DFT results

Cd2 Cs5 Tl10 [Amm2, No. 38] by r²SCAN+rVV10 => formation energy -0.17 eV per atom
Gd1 H1 O1 [R-3m, No. 166] by r2SCAN => formation energy -2.40 eV per atom
Ba2 Co2 O5 [I4/mmm, No. 139] by r²SCAN+U => formation energy -1.93 eV per atom
Ni1 O2 Rb2 [I4/mmm, No. 139] by PBE => formation energy -1.13 eV per atom
Pb1 Rh1 [Pm-3m, No. 221] by r2SCAN => formation energy 0.09 eV per atom [observed: Pb1 Rh1 (P6/mmm): formation enthalpy -33 kJ/mol (high-temperature direct synthesis calorimetry)]
Ni8 O9 [P-1, No. 2] by r²SCAN+U => formation energy -1.10 eV per atom
Au1 Cs1 [Fm-3m, No. 225] by r2SCAN => formation energy -0.30 eV per atom
Ca1 Fe2 O4 [P21/m, No. 11] by r²SCAN+U+rVV10 => formation energy -2.15 eV per atom [observed: Ca1 Fe2 O4 (Pnma): formation enthalpy -1476.5 kJ/mol, or -2.1862 eV/atom (298 K)]
Bi1 I1 O2 Sr1 [Cmcm, No. 63] by r²SCANh => formation energy -2.01 eV per atom
F3 Rb1 Sn1 [P63mc, No. 186] by r2SCAN => formation energy -2.61 eV per atom
Ga12 Pt1 Y4 [Im-3m, No. 229] by r2SCAN => formation energy -0.67 eV per atom
BaBe5P4 [I-4m2] by r2SCAN => formation energy -0.58 eV per atom
Ag2 I4 Zn1 [I-4, No. 82] by PBE => formation energy -0.42 eV per atom
Ge1 Ni3 Te2 [P63/mmc, No. 194] by r2SCAN => formation energy -0.25 eV per atom
Cu3ScAl4O12 [Im-3] by r2SCAN => formation energy -2.34 eV per atom
Al1 Ba2 O6 Ru1 [R-3m, No. 166] by r2SCAN => formation energy -2.52 eV per atom